Calculated properties

intermetallic Hf₄Ti₂Os₄Au₃ in I4/mmm was studied in r2SCAN, where its modulus of elasticity in shear equals 77 GPa and its Young modulus equals 204 GPa. LiGdSiO₄ in Pnma was studied in r2SCAN, where its modulus of elasticity in shear equals 41 GPa and its Young modulus equals 104 GPa. Cu₃Ge (copper germanide) in Pm-3m was studied in r2SCAN, where its modulus of elasticity in shear equals 50 GPa and its Young modulus equals 134 GPa. Within r2SCAN, Hf₉GaGe₄ (hafnium gallium germanide) in I4/mcm is found to have a modulus of elasticity in shear of 88 GPa and a Young modulus of 218 GPa. Within r2SCAN, Li₂₁Pd₁₆H₂₁ (lithium palladium hydride) in Pmmm is found to have a modulus of elasticity in shear of 23 GPa and a Young modulus of 56 GPa. SrMgGe (strontium magnesium germanide) in Pnma was studied in r2SCAN, where its modulus of elasticity in shear equals 35 GPa and its Young modulus equals 82 GPa. Ni₁₆SnSi₇O₃₂ in P-43m was studied in r²SCAN+U, where its modulus of elasticity in shear equals 100 GPa and its Young modulus equals 259 GPa. Within r²SCAN+U+rVV10, Cu13O12(O2) in P-1 is found to have a modulus of elasticity in shear of 45 GPa and a Young modulus of 120 GPa. Within r²SCAN+rVV10, rhombohedral SnTe is found to have a modulus of elasticity in shear of 24 GPa and a Young modulus of 60 GPa. Experiment gives SnTe (Fm-3m) a shear modulus of 20.8 GPa (isotropic average of measured elastic constants) and a Young's modulus of 51.2 GPa (ultrasonic pulse echo). KSrHfTaN₄ in P4/nmm was studied in r2SCAN, where its modulus of elasticity in shear equals 46 GPa and its Young modulus equals 119 GPa. Sr4Ca2Hf3O10S2 in P21/c was studied in r2SCAN, where its modulus of elasticity in shear equals 64 GPa and its Young modulus equals 161 GPa. BaIrAs₃ (barium iridium arsenide) in I4mm was studied in r2SCAN, where its modulus of elasticity in shear equals 48 GPa and its Young modulus equals 124 GPa.